First-principles data

monoclinic BaPbO$_{2}$ (Cc)
functional: r2SCAN+rVV10
volume: 19.8 Å³/atom

trigonal NaCuZnS$_{2}$ (P3m1)
functional: HSEsol
volume: 17.8 Å³/atom

monoclinic SrPbO$_{2}$ (Cc)
functional: DFT-HSE06
theoretical band gap: 2.37 eV

FeVO4 (Cmcm)
functional: r2SCAN+U
bulk modulus: 101 GPa
lab value: FeVO4 (P2/c): bulk modulus = 174 GPa (high-pressure powder XRD)

CuV4S8 (F-43m)
functional: DFT-r2SCAN
volume: 17.4 Å³/atom

orthorhombic AgFeOF$_{2}$ (F222)
functional: r2SCAN+U
formation energy: -1.68 eV/atom

Ca2FeAlO5 (Ima2)
functional: DFT-r2SCAN
theoretical band gap: 2.08 eV

tetragonal Mg$_{9}$Ni$_{4}$Al$_{2}$O$_{16}$ (P4/mmm)
functional: r2SCAN+U
largest atomic moment: 1.65 μB
magnetisation: 0.00 T
lead of parallel spins over the best other order: -133.5 meV per magnetic atom

orthorhombic CsCr$_{2}$F$_{6}$ (Imma)
functional: DFT-r2SCAN
density: 4.06 g/cm³
energy above competing phases: 6 meV/atom
cohesive energy: 4.47 eV/atom
states at Fermi level: 0.32 per eV per atom

rhombohedral PON (R32)
functional: DFT-PBE
density: 2.33 g/cm³
cohesive energy: 5.02 eV/atom

Co3BeAl2 (P-3m1)
functional: DFT-r2SCAN
formation energy: -0.39 eV/atom

monoclinic FeOCl·2H$_{2}$O (P2/c)
functional: r2SCAN+rVV10
formation energy: -1.17 eV/atom

HgSbI (Imma)
functional: DFT-r2SCAN
magnetic moment: 0.00 μB/atom

rhombohedral Ba$_{4}$SnS$_{5}$ (R$\bar{3}$m)
functional: DFT-r2SCAN
density: 4.37 g/cm³
energy above competing phases: 68 meV/atom
cohesive energy: 4.61 eV/atom

rhombohedral YRuCdH$_{6}$ (R3m)
functional: DFT-r2SCAN
density: 5.92 g/cm³
cohesive energy: 3.16 eV/atom
states at Fermi level: 0.18 per eV per atom

cubic LiYFeH$_{6}$ (F$\bar{4}$3m)
functional: DFT-HSE06
theoretical band gap: 3.97 eV

Hf7Sn3O20 (Pc)
functional: r2SCANh
volume: 11.6 Å³/atom

K3Sc2Sb3 (C2/m)
functional: DFT-r2SCAN
theoretical least direct gap: 0.51 eV

monoclinic KTaB$_{2}$O$_{6}$ (Cm)
functional: DFT-r2SCAN
formation energy: -2.77 eV/atom

Na2OsNbO6 (C2/m)
functional: DFT-r2SCAN
density: 6.15 g/cm³
energy above competing phases: -1 meV/atom
cohesive energy: 5.47 eV/atom
states at Fermi level: 0.10 per eV per atom

tetragonal CaRe$_{4}$Al$_{8}$ (I4/mmm)
functional: DFT-r2SCAN
formation energy: -0.32 eV/atom

SrMgIn3 (I-4m2)
functional: DFT-r2SCAN
volume: 27.9 Å³/atom

Ta3B7 (C2/m)
functional: DFT-PBE
volume: 9.4 Å³/atom

rhombohedral Cs$_{2}$Pd$_{3}$ZrF$_{12}$ (R$\bar{3}$m)
functional: DFT-r2SCAN
largest atomic moment: 1.39 μB
magnetisation: 0.07 T
lead of parallel spins over the best other order: -35 meV per magnetic atom

rhombohedral LaNi$_{2}$Si (R$\bar{3}$m)
functional: DFT-PBE
shear modulus: 28 GPa
Young's modulus: 76 GPa

NaAgHg₂F₆ (R3)
functional: r2SCAN+rVV10
bulk modulus: 53 GPa

orthorhombic Ca$_{2}$In (Pnma)
functional: DFT-PBE
density: 3.33 g/cm³
energy above competing phases: -2 meV/atom
cohesive energy: 2.42 eV/atom
states at Fermi level: 0.78 per eV per atom

AgBaO3 (Pm-3m)
functional: DFT-r2SCAN
density: 6.94 g/cm³
energy above competing phases: 168 meV/atom
cohesive energy: 3.90 eV/atom
states at Fermi level: 0.60 per eV per atom

orthorhombic MoBr$_{2}$F (Cmcm)
functional: r2SCAN+U+rVV10
formation energy: -1.43 eV/atom

rhombohedral Zn$_{3}$W$_{5}$N$_{8}$ (R3m)
functional: DFT-r2SCAN
largest atomic moment: 1.07 μB
magnetisation: 0.15 T
size of the spin polarisation at Fermi level: 28 %
lead of parallel spins over the best other order: 9 meV per magnetic atom

monoclinic BaFeOSI (C2/m)
functional: DFT-r2SCAN
formation energy: -1.73 eV/atom

NiHf2Te2 (I4/mmm)
functional: r2SCAN+rVV10
density: 9.93 g/cm³
energy above competing phases: 251 meV/atom
cohesive energy: 5.20 eV/atom
states at Fermi level: 0.55 per eV per atom